First-principles data

The (0001) face of Ru₃Ta (space group P6₃/mmc) (4.3 Å thick film) was studied in DFT-r2SCAN, where its electronic density of states near the Fermi level (within about 0.2 eV) equals 1.152 states/eV per atom.
Within DFT-HSE06, ordered LaAl₀.₇₅Ga₀.₂₅O₃ (space group P1̄) is found to have a mean atomic volume of 11.1 Å^3/atom.
The (110) face of Sc₃Te₄ (space group C2/m) (7.8 Å thick film) was studied in DFT-r2SCAN, where its surface energy equals 0.61 J m⁻².
Neutral arsenic on the phosphorus site (As_P) (site 6 of 6) in AsGa₇P₆ (space group Cm) (28-atom host supercell, chemical potentials taken from the elemental phases) was studied in DFT-PBEsol (remark: doubtful: it relaxed to a cell whose proportions differ from the given one's by over 8%), where its defect formation enthalpy ΔHf equals 0.23 eV.
Substitutional copper on the iron site (Cu_Fe) (site 1 of 3) in FeGa (space group R3̄m) (substitution level 1/13) was studied in DFT-r2SCAN, where its substitution energy equals 0.68 eV.
The (100) face of N₃Sc₂Y (space group Cmcm) (17.1 Å thick film) was studied in TASK, where its EA equals 1.46 eV.
Within DFT-HSE06, the (100) face of AgCu₉ (space group C2/m) (8.1 Å thick film) is found to have a theoretical energy band gap of 0.00 eV.
The (010) face of N₃ScW (space group P2₁/m) (3.5 Å thick film) was studied in MACE-MPA-0 (machine-learned potential), where its surface energy equals 1.08 J m⁻².
Within DFT-HSE06, a neutral Ga-on-Al antisite (site 2 of 3) in GaAl5Sb6 (space group R3) (48-atom cell) is found to have a theoretical maximum gap around the Fermi energy of 1.296 eV and a theoretical highest occupied to lowest unoccupied eigenvalue gap of 1.296 eV.
Within DFT-r2SCAN, Ga₃PdSc₄ (space group P4/mmm) is found to have a mean atomic volume of 18.5 Å^3/atom.
Within DFT-PBEsol, BiC₈Ga₈Ta₁₅ (space group P3m1) is found to have an electronic density of states near the Fermi level (within about 0.4 eV) of 0.361 states/eV per atom.
Sc2SbTe (space group P4/mmm) was studied in DFT-PBEsol, where its wavenumber of the lowest-lying optical phonon at the Brillouin zone centre (negative if imaginary) equals 47.99 cm^-1.
Within DFT (LDA), Cl₃LiMn (space group R3̄) is found to have a bulk elastic modulus of 41 GPa.
Within LAK, Ca₃Cl₃P (space group Pm3̄m) is found to have a mean atomic volume of 26.5 Å^3/atom. Experiment gives it a volume of 26.22 Å³/atom (diffraction).
Within rev-vdW-DF2, a neutral Ge vacancy (8-fold site) in HfGe2 (space group Cmcm) (30-atom cell) is found to have an electronic density of states near the Fermi level (within about 0.4 eV) of 0.278 states/eV per atom.
The (110) face of IrMnTaTi (space group F4̄3m) (8.7 Å thick film) was studied in DFT-r2SCAN (remark: doubtful), where its vacuum work function equals 4.48 eV.
Within DFT-PBEsol, a slab cut parallel to the (101̄0) plane of In₃Ir₂Sc₃ (thickness t ≈ 13 Å (ordered-cell indices), Hf substitution at the outermost Sc sites) is found to have an electronic density of states near the Fermi level (within about 0.2 eV) of 0.742 states/eV per atom.
Ti3Fe5RuGe3 (space group Imm2) was studied in DFT-r2SCAN, where its hole conductivity effective mass (directional harmonic mean) equals 0.337 m₀, its modulus of rigidity (Hill average) equals 141.9 GPa, its polycrystalline Young's modulus (Hill) equals 354.1 GPa, its ν_VRH equals 0.247, its isotropic aggregate VP equals 7.079 km/s and its transverse sound velocity vt of the polycrystalline aggregate equals 4.102 km/s.
Within optB86b-vdW, CoFe₆Ge (space group R3̄m) is found to have an electronic density of states near the Fermi level (within about 0.4 eV) of 0.809 states/eV per atom, a degree of spin polarisation around EF of -29.41 % and a maximum spin magnetic moment on a single atom of 2.469 μB.
AlGaS₂Se (space group Cc) was studied in r2SCAN-L, where its formation energy per atom equals -0.95 eV/atom.
Within DFT-PBEsol, the (11-20) surface of Pb3Se2Te (space group P-3m1) (8.8 Å film) is found to have a surface energy of 0.35 J m⁻².
Within DFT (LDA), the (110) face of HfMn₂Nb (space group P4/mmm) (8.7 Å thick film) is found to have an electronic density of states near the Fermi level (within about 0.2 eV) of 1.109 states/eV per atom, a degree of spin polarisation around EF of -25.87 % and a maximum spin magnetic moment on a single atom of 1.414 μB.
Within HSE12s, substitutional aluminum on the zinc site (Al_Zn) in IrSrZn₂ (space group P6₃/mmc) (substitution level 1/16) (remark: doubtful: the cells may differ in a second way, such as a distortion that only some of them made, so their differences needn't come from the stated change) is found to have an electronic density of states near the Fermi level (within about 0.4 eV) of 0.434 states/eV per atom.
ordered Al₀.₂₅Ga₀.₇₅SbO₄ (space group C2) was studied in DFT-PBEsol (remark: doubtful), where its hole conductivity effective mass (directional harmonic mean) equals 2.628 m₀.